Simulation summary

Pd2Si (P31m), Ge substituting for Pd (4-fold site), 1 in 18 / DFT (r2SCAN) / DOS within ~0.4 eV of E_F: 0.228 states/eV per atom
TaWSSe₃ (P6̄m2), neutral Vac_Se defect (site 2 of 3), 36-atom host supercell / rVV10 / DOS within ~0.4 eV of E_F: 0.359 states/eV per atom
ScPd₅Ge₂ (Immm) / DFT (r2SCAN) / DOS within ~0.4 eV of E_F: 0.430 states/eV per atom
SnGe2Si4 (P1), Sb substituting for Ge (site 3 of 4), 1 in 8 / DFT (LDA) / DOS within ~0.4 eV of E_F: 0.190 states/eV per atom
Cu₃Sn (P6₃/mmc) / r2SCAN+SOC / DOS within ~0.4 eV of E_F: 0.250 states/eV per atom
HfNi₄P₂ (P4₂/mnm), neutral P_Ni defect, 28-atom host supercell / AM05 / DOS within ~0.4 eV of E_F: 0.588 states/eV per atom
HfNi3Zn2 (P-3m1), Cd substituting for Zn (next to 3 Hf, 8 Ni and 3 Zn), 1 in 12 / DFT (LDA) / DOS within ~0.4 eV of E_F: 0.597 states/eV per atom
NiAs-type AlP (P6₃/mmc) / M06-SX / DOS within ~0.4 eV of E_F: 0.095 states/eV per atom
Pd₂In₃ (P3̄m1), Sn_Pd defect, site fraction 1/12 / optB88-vdW (remark: doubtful) / DOS within ~0.4 eV of E_F: 0.274 states/eV per atom
Mg₇In (Fm3̄m) / MS-PBEl (remark: doubtful) / DOS within ~0.4 eV of E_F: 0.414 states/eV per atom
epsilon-Fe₃Ge / WC / DOS within ~0.4 eV of E_F: 0.739 states/eV per atom / spin polarization P close to the Fermi level: -23.61 % / max. atomic spin moment m_s: 2.289 Bohr magnetons; vs lab value: ordered moment 2 μB (hexagonal kagome, Mn3Sn type, for Fe)
SnSi₈C (Cm), neutral Vac_Si defect (site 1 of 8), 30-atom host supercell / mBEEF / DOS within ~0.4 eV of E_F: 0.288 states/eV per atom